{"compound": "cubic GeTe", "method": "PBEsol", "average volume per atom [Å^3/atom]": 26, "measured": "volume = 27.16 Å³/atom (diffraction)"}
{"compound": "Na6O5Pb", "space_group": "I4mm, no. 107", "method": "WC", "average volume per atom [Å^3/atom]": 14, "measured": "volume = 13.72 Å³/atom (diffraction)"}
{"compound": "InN3SiZn", "space_group": "Cc, no. 9", "method": "MACE-MPA-0 (machine-learned potential)", "average volume per atom [Å^3/atom]": 12}
{"compound": "MgO2Zn", "space_group": "P3m1, no. 156", "system": "(0001) biaxial strain, ε = -1.5%", "method": "PET-OMAD-S (machine-learned potential)", "average volume per atom [Å^3/atom]": 12}
{"compound": "BH8NaO7", "space_group": "P-1, no. 2", "system": "(001) biaxial strain, ε = +2%", "method": "MACE-MPA-0+D3(BJ) (machine-learned potential)", "average volume per atom [Å^3/atom]": 9, "measured": "unstrained BH8NaO7 (P-1): volume = 8.69 Å³/atom (diffraction)"}
{"compound": "GeHfO4", "space_group": "P-42_1m, no. 113", "method": "PBEsol", "average volume per atom [Å^3/atom]": 11, "measured": "GeHfO4 (I41/a): volume = 10.34 Å³/atom (diffraction)"}
{"compound": "ThCr2Si2-type LaCo2P2", "space_group": "I4/mmm", "method": "SevenNet-0 (machine-learned potential)", "average volume per atom [Å^3/atom]": 16}
{"compound": "CsLuO6Ti2", "space_group": "Amm2, no. 38", "method": "PBEsol+U", "average volume per atom [Å^3/atom]": 12}
{"compound": "Mg2SnGeO6", "space_group": "R3", "system": "at 2 GPa", "method": "revPBE+D3(BJ)", "remark": "doubtful: the cell isn't fully relaxed", "average volume per atom [Å^3/atom]": 11}
{"compound": "As3In4P", "space_group": "R3m, no. 160", "system": "(0001) biaxial strain, ε = +3%", "method": "PBEsol", "average volume per atom [Å^3/atom]": 29}
{"compound": "C3Nb2Si3Sn2", "space_group": "R3m, no. 160", "method": "PET-OMat-S (machine-learned potential)", "average volume per atom [Å^3/atom]": 16}
{"compound": "beta-quartz O2Si", "method": "Vashishta (force field)", "average volume per atom [Å^3/atom]": 13, "measured": "volume = 13.23 Å³/atom (diffraction)"}